Computed values

PET-MAD-S 1.6 (machine-learned potential) gives RuNiAl2 (space group Fm-3m) a bulk modulus B0 of 185 GPa.

In experiments on Na2GeO3 (Cmc21) at ambient pressure, the volume is 13.83 Å³/atom (diffraction). AM05 predicts that sodium metagermanate (Na2GeO3) (space group No. 36) (at 5 GPa) has a mean atomic volume of 13.0 Å³ per atom.